Calculated properties

the scandium aluminum carbide Sc$_{2}$Al$_{2}$C$_{3}$ [R$\bar{3}$m] (without spin polarization) was studied in r²SCAN, where its ΔH$_{f}$ equals -0.60 eV/atom.
SrScGaGeO$_{6}$ [P2$_{1}$/c] was studied in r²SCAN, where its ΔH$_{f}$ equals -2.77 eV/atom.
Within r2SCAN+rVV10, Cd$_{2}$Zn$_{2}$PSe$_{2}$Br [Pc] is found to have a ΔH$_{f}$ of -0.63 eV/atom.
the potassium lutetium hafnium oxide K$_{2}$Lu$_{2}$HfO$_{6}$ [C2/m] was studied in r²SCAN, where its ΔH$_{f}$ equals -3.23 eV/atom.
the mercury gold aluminum sulfide Hg$_{2}$AuAlS$_{4}$ [I$\bar{4}$2m] was studied in r²SCAN, where its ΔH$_{f}$ equals -0.46 eV/atom.
the magnesium aluminum zirconium nitride MgAl$_{2}$ZrN$_{4}$ [R$\bar{3}$m] was studied in r²SCAN, where its ΔH$_{f}$ equals -1.44 eV/atom.
cuprous selenide [P2$_{1}$/c] was studied in r²SCAN, where its ΔH$_{f}$ equals -0.13 eV/atom. In the lab, it shows a formation enthalpy of -59.31 kJ/mol, or -0.2049 eV/atom (powder, 298.15 K, calorimetry).
the zirconium oxide Zr$_{2}$O [P6$_{3}$/mmc] was studied in r²SCAN, where its ΔH$_{f}$ equals -1.76 eV/atom.
Within r2SCAN+rVV10, the cesium tantalum nickel arsenide Cs$_{4}$Ta$_{3}$Ni$_{3}$As$_{6}$ [C222] is found to have a ΔH$_{f}$ of -0.45 eV/atom.
ThAu2InAl [Pnma] was studied in r²SCAN, where its ΔH$_{f}$ equals -0.63 eV/atom.
Within r²SCAN, the Zr-Zn-Sn compound Zr$_{5}$ZnSn$_{3}$ [Pnma] is found to have a ΔH$_{f}$ of -0.53 eV/atom.
Within r²SCAN, the sodium nickel oxide Na$_{3}$Ni$_{2}$O$_{6}$ [C2/m] is found to have a ΔH$_{f}$ of -1.19 eV/atom.